Computed values

compound & space group & case & lab value & method & remark & result \\
\hline
WMo6 & R-3 & (11-20) surface, 5.9 Å film & - & EAM (force field) & - & surface energy 2.40 J/m² \\
rhombohedral InGaSSe & R3m, rhombohedral & - & - & PBE+D4 & - & hole mass (harmonic mean over directions) 0.275 m_e \\
monoclinic GeSi$_{4}$ & C2/m, monoclinic & (001) surface, 8.3 Å film with H-terminated surfaces & - & DFT (PBEsol) & - & calculated smallest direct gap 1.529 eV \\
cubic Ru$_{3}$Pt & Pm$\bar{3}$m, cubic & (111) surface, 8.8 Å thick film & - & DFT (PBE) & doubtful: it includes the strain energy of another functional's geometry & surface energy 2.21 J/m² \\
orthorhombic ZrO$_{2}$ & Pca2$_{1}$, orthorhombic & - & volume = 11.28 Å³/atom (diffraction) & DFT (PBEsol) & - & volume 11.2 Å³ per atom \\
orthorhombic Ag$_{11}$CuSn$_{4}$ & Fmm2, orthorhombic & neutral vacancy on the tin sublattice (site 1 of 2), periodic cell with 32 atoms & - & r2SCAN meta-GGA & - & density of states within about 0.4 eV of the Fermi level 0.264 states/eV per atom \\
rhombohedral AuInO$_{2}$ & R$\bar{3}$m, rhombohedral & neutral gold self-interstitial, periodic cell with 28 atoms & - & DFT-LDA & - & density of states within about 0.4 eV of the Fermi level 0.080 states/eV per atom \\
Ga4 Hf1 Ti1 & I-4m2, #119 & Ga-site In (In_Ga) (next to 6 Ga, 2 Hf and 4 Ti), 1 in 16 & - & DFT (PBEsol) & - & substitution energy 0.71 eV \\
β-Cu2P2O7 & C2/m & (110) surface, 5.2 Å film & - & r2SCAN meta-GGA & - & electron affinity 6.43 eV \\
rhombohedral NaNCO & R3m, rhombohedral & neutral vacancy on the sodium sublattice, periodic cell with 32 atoms & - & DFT (PBE) & - & net spin moment of the cell 0.997 μB; largest spin moment on one atom 0.088 μB \\
wurtzite MgTe & P63mc & - & volume = 33.00 Å³/atom (diffraction) & r2SCAN meta-GGA & - & volume 33.7 Å³ per atom \\
rhombohedral Ag$_{5}$Bi & R32, rhombohedral & - & - & DFT (PBE) & - & formation energy 0.06 eV per atom \\
1T-TaS2 & P-3m1 & sheet, 4 layers & - & r2SCAN meta-GGA & - & density of states within about 0.2 eV of the Fermi level 0.467 states/eV per atom \\
rhombohedral Cu$_{3}$TaSeS$_{3}$ & R3m, rhombohedral & - & - & DFT (PBEsol) & - & hole mass (harmonic mean over directions) 0.692 m_e; highest zone-centre vibration of the computed cell 409.7 cm⁻¹; energy of mixing from Cu3TaS4 and Cu3TaSe4 in the P-43m structure -3.006 meV/atom \\
tetragonal Sr$_{2}$CuO$_{4}$ & I4/mmm, tetragonal & (001) surface, 6.0 Å thick film & - & DFT (PBE) & - & work function 3.39 eV \\
cubic CaHF & F$\bar{4}$3m, cubic & (110) surface, 11.6 Å thick film & - & DFT (PBE) & - & distance between the film's outermost nuclei 9.804 Å; shortest distance between two atoms 2.235 Å \\
KLaTi2O6 & I-42m & - & - & DFT (PBEsol) & - & formation energy -3.13 eV per atom \\
tungstenite (WS$_{2}$) & P6$_{3}$/mmc, hexagonal & - & band gap = 1.38 eV & DFT-LDA & - & calculated band gap 0.82 eV \\
orthorhombic Ga$_{2}$AlNP$_{2}$ & Imm2, orthorhombic & (100) surface, 7.2 Å thick film & - & DFT (PBEsol) & - & mean distance to the nearest neighbour 2.109 Å; distance between the film's outermost nuclei 6.078 Å; shortest distance between two atoms 1.856 Å \\
orthorhombic HfTiSi$_{4}$ & F222, orthorhombic & (110) surface, 8.4 Å thick film & - & DFT (PBE) & - & calculated band gap 0.00 eV \\
trigonal BaTaSbO$_{6}$ & P312, trigonal & - & - & DFT (PBE) & doubtful: it includes the strain energy of another functional's geometry & formation energy -2.43 eV per atom \\
trigonal InGaAs$_{2}$ & P3m1, trigonal & - & - & DFT (PBE) & - & lattice constant a 4.213 Å; lattice constant c 6.954 Å \\
orthorhombic CuSe$_{2}$ & Pnnm, orthorhombic & (110) surface, 7.9 Å thick film & - & PBE+D3(BJ) & - & density of states within about 0.2 eV of the Fermi level 0.491 states/eV per atom \\
1T-GeI$_{2}$ & - & isolated sheet, 4L & - & DFT-LDA & - & cleavage energy 0.15 J/m² \\
Hf2Sn2PtSe10 & P3m1 & - & - & rev-vdW-DF2 & - & calculated gap between filled and empty levels 0.000 eV \\
vacancy-ordered double perovskite Cs$_{2}$MoCl$_{6}$ & Fm$\bar{3}$m, cubic & neutral vacancy on the molybdenum sublattice, supercell size: 36 atoms, reference: pure elements & - & DFT (PBE) & - & formation energy 6.59 eV \\
rhombohedral In$_{2}$TeSe & R3m, rhombohedral & isolated sheet, 3L & - & PBE+D3(BJ) & - & mean distance to the nearest neighbour 2.755 Å; height between the outermost atoms 22.43 Å; mean spacing of the layers 8.477 Å \\
CdPSe3 & R-3 & - & - & rev-vdW-DF2 & - & mean electron effective mass 0.17 electron masses \\
cubic PdSe$_{2}$ & - & (001) surface, 9.3 Å thick film & PdSe2 (puckered pentagonal layered, Pbca): work function = 4.88 eV (film, 20 layers, Kelvin probe force microscopy) & DFT (PBE) & - & work function 4.81 eV \\
K2TaNbO6 & Fm-3m & - & - & SevenNet-0+D3(BJ) (machine-learned potential) & doubtful: the cell and its end members may not have kept one structure & energy of mixing from KTaO3 and KNbO3 in the Pm-3m structure 1.013 meV/atom \\
monoclinic TaVO$_{5}$ & P2$_{1}$/m, monoclinic & (010) surface, 9.3 Å thick film & - & MS2 & - & ionization potential 6.51 eV \\
orthorhombic Ag$_{2}$S & Cmcm, orthorhombic & cadmium incorporated on the silver sublattice (3-fold site), 1/16 substitution & - & DFT (PBEsol) & - & lattice constant a 4.797 Å; lattice constant b 6.795 Å; lattice constant c 6.983 Å; mean distance from the doped site to its 3 nearest neighbours 2.587 Å; change in volume per atom -2.140 % \\